{"formula": "Au2Zn2Al", "sg": "P2/c, #13", "xc": "r²SCAN", "density of states within about 0.4 eV of the Fermi level [states/eV per atom]": 0.276}
{"formula": "Pb2CoTeO6", "sg": "C2/m, #12", "case": "neutral oxygen vacancy defect (site 1 of 2), simulation box of 30 atoms", "xc": "PBEsol", "net spin moment of the cell [μB]": 9, "largest spin moment on one atom [μB]": 2.472}
{"formula": "CaNiGa4", "sg": "Pmma, #51", "case": "gold-on-nickel substitution, site fraction 1/4", "xc": "HSE06", "density of states within about 0.4 eV of the Fermi level [states/eV per atom]": 0.281}
{"formula": "Pt3Cu7", "sg": "C2/m", "case": "(010) surface, 3.7 Å film", "xc": "r²SCAN", "mean distance to the nearest neighbour [Å]": 2.439, "distance between the film's outermost nuclei [Å]": 2.614, "shortest distance between two atoms [Å]": 2.385}
{"formula": "Ni2Si3", "sg": "P6_3/mmc, #194", "xc": "PBEsol", "density of states within about 0.4 eV of the Fermi level [states/eV per atom]": 0.283}
{"formula": "manganese metal", "sg": "I-43m, #217", "xc": "r²SCAN", "remark": "doubtful", "density of states within about 0.4 eV of the Fermi level [states/eV per atom]": 0.838, "spin polarisation near the Fermi level [%]": -6.41, "largest spin moment on one atom [μB]": 4.247, "experiment": "ordered moment 1.7 μB (for Mn)"}
{"formula": "cesium magnesium iodide", "sg": "P6_3/mmc, #194", "case": "sulfur-on-iodine substitution, site fraction 1/18", "xc": "M06-SX", "computed widest gap near the Fermi level [eV]": 2.801, "computed gap between filled and empty levels [eV]": 1.637, "net spin moment of the cell [μB]": 1, "largest spin moment on one atom [μB]": 0.497, "experiment": "undoped CsMgI3 (CsNiCl3 type, P63/mmc): band gap 4.8 eV (approximate value)"}
{"formula": "PtSeTe", "sg": "C2/m", "case": "(010) surface, 4.0 Å film", "xc": "HSE06", "remark": "doubtful: it includes the strain energy of another functional's geometry", "surface energy [J/m²]": 0.53}
{"formula": "La4Zn3Si5", "sg": "P-6m2, #187", "case": "aluminum-on-zinc substitution (site 2 of 2), site fraction 1/9", "xc": "r²SCAN", "density of states within about 0.4 eV of the Fermi level [states/eV per atom]": 0.407}
{"formula": "GaAl2P2As", "sg": "Cm, #8", "case": "neutral copper interstitial, simulation box of 36 atoms", "xc": "TM", "computed widest gap near the Fermi level [eV]": 1.401, "computed gap between filled and empty levels [eV]": 0.000}
{"formula": "Y2CuGa", "sg": "P4/mmm, #123", "xc": "PBEsol", "bulk modulus [GPa]": 74}
{"formula": "WC-type molybdenum monocarbide", "case": "magnesium-on-molybdenum substitution, site fraction 1/18", "xc": "HSE06", "density of states within about 0.4 eV of the Fermi level [states/eV per atom]": 0.206}